Computed values

Compound, Symmetry, Case, Functional, Remark, Ionization potential [eV], experiment
diantimony tritelluride (Sb2Te3), "Pnma, No. 62", "two-dimensional (2D) nanosheet, layer count 2", HSE06@PBE, -, 4.73, -
SrCaOsH6 (110), "F-43m, No. 216", 5.2 Å thick, DFT-PBEsol, -, 3.90, -
GeSi2N4 (010), "P2_1/m, No. 11", 5.9 Å thick, DFT-PBE, -, 6.13, -
chalcopyrite magnesium silicon nitride (110), -, 8.2 Å thick, HSE06@PBE, -, 6.22, -
rock-salt muriate of potash (001), "Fm-3m, No. 225", 9.4 Å thick, PBE0@PBE, -, 7.65, KCl (Fm-3m): ionisation energy = 8.6 eV (slow-electron absorption)
B1 lithium chloride (110), -, 7.2 Å thick, DFT-r2SCAN, -, 7.12, -
zinc-blende indium monophosphide (110), -, 12.6 Å thick, HSE06@PBE, -, 5.58, "ionisation energy = 5.77 eV (single crystal, (110) face, 1x1 surface)"
In2AlSb3 (11-20), "P3m1, No. 156", 6.8 Å thick, DFT-r2SCAN, -, 4.94, -
SnGe (10-10), "P6_3mc, No. 186", 7.4 Å layer with hydrogen surface passivation, DFT (LDA), -, 4.61, -
InGaN2, -, "(010) surface slab, around 12 Å in thickness, indices relative to the ordered structure's axes, outermost In exchanged for Y", DFT-PBEsol, -, 3.05, -
α-TiCl3, R-3, "sheet, 1 layer", r²SCAN+rVV10, -, 5.57, -
germanium(II) selenide (GeSe), -, two-dimensional (2D) nanosheet, DFT-r2SCAN, -, 4.66, -
BiSbSeTe2, "R3m, No. 160", "two-dimensional (2D) nanosheet, number of layers: 1", DFT (LDA), doubtful, 5.76, -
WSSe, "R3m, No. 160", "two-dimensional (2D) nanosheet, layer count 3", HSE06@PBE, doubtful, 5.79, -
LaSO (110), "Cmce, No. 64", 5.4 Å thick, DFT-r2SCAN, -, 4.17, -
SnSSe (110), "I4_1md, No. 109", 10.6 Å thick, DFT-PBEsol, -, 5.79, -